Simulation summary

crystal; symmetry; system; functional; mean atomic volume [Å³/atom]; experimental value
Sc₆AlGaN₂ (scandium aluminum gallium nitride); Fm-3m; -; PET-OMat-S (machine-learned potential); 17; -
AuCuHgSiS₄; I-4; -; DFT-PBEsol; 20; -
CsInO₂ (cesium indium oxide); R-3m; -; DFT-PBEsol; 17; -
ScZrF₆ (scandium zirconium fluoride); Fm-3m; -; MS0; 18; -
Zn2Cd4SeTe5; P3m1; -3% biaxial strain in the (0001) plane; CHGNet 0.3.0 (machine-learned potential); 32; -
Cl; Cmce; at p = 2 GPa; rVV10; 23; Cl (Cmce) at ambient pressure: volume = 27.53 Å³/atom (22 K, diffraction)
SrLaAgSe₃ (strontium lanthanum silver selenide); Cmcm; -; DFT-PBEsol; 26; -
Sc-Cu-In compound ScCu₄In; F-43m; +1.6% uniaxial deformation along [001]; DFT-PBEsol; 14; -
TiSi (titanium silicide); P4/mmm; -; HSE12+SOC; 14; -
In₂O₃ (indium oxide); C2/m; +1.5% uniaxial deformation along [100]; r2SCAN+D4; 12; unstrained In2O3 (R-3c): volume = 12.61 Å³/atom (diffraction)
Ga₂PSb; Cm; -; r2SCAN+rVV10; 24; -
NbV2Al; I4/mmm; -; DFT-PBEsol; 15; -
MoW₃S₈ (molybdenum tungsten sulfide); P-6m2; -; rVV10; 20; -
SrZrN₂ (strontium zirconium nitride); P4/nmm; -; DFT-PBEsol; 17; -
SrAgO₂ (strontium silver oxide); C2/m; -; BEEF-vdW; 16; -
MgPb₃Sn₂Te₆ (magnesium lead tin telluride); C2/m; at p = 2 GPa; hybrid DFT (HSE06); 31; -
rutile SnO₂; P4₂/mnm; -; DFT (r2SCAN); 12; volume = 11.92 Å³/atom (diffraction)
Mo₂GeSi₃; P4/nmm; -; r2SCAN+D3(BJ)-ATM+SOC; 14; -
NOCl; P2₁/c; -; PET-MAD-S 1.6+D3(BJ) (machine-learned potential); 19; -
BaSnN₂ (barium tin nitride); P4/nmm; -; SevenNet-0 (machine-learned potential); 19; -
CdPb₃Sn₂Te₆ (cadmium lead tin telluride); Pm; at p = 3 GPa; DFT (r2SCAN); 31; -
Lu₂Te₃ (lutetium telluride); P2₁/m; -; DFT-PBEsol; 32; -
PbHg4S4Se; R3m; -; PBEsol+D3(BJ); 27; -
PtGeS; Pca21; -; PET-MAD-S 1.6 (machine-learned potential); 17; -